First-principles data

compound; symmetry; case; measured; theory; volume [Å³/atom]
BiSCl; P63mc; -; BiSCl (Pnma): volume = 25.79 Å³/atom (diffraction); vdW-DF-cx; 28
V4Nb; R-3m; -; -; r²SCAN; 14
CaScZn4; Pmmm; -; -; LDA; 17
antifluorite Na2Se; Fm-3m; -; volume = 26.31 Å³/atom (diffraction); LDA; 25
SiC; P-6m2; at 3 GPa; SiC (R3m) at ambient pressure: volume = 10.35 Å³/atom (diffraction); GFN1-xTB (tight binding); 14
Ba3AlO; Pm-3m; -; -; HSE; 33
La2GaCu3O6; C2/m; -; -; HSE; 15
Ag2InAuSn2; P-4m2; -; -; GGA-PBEsol; 23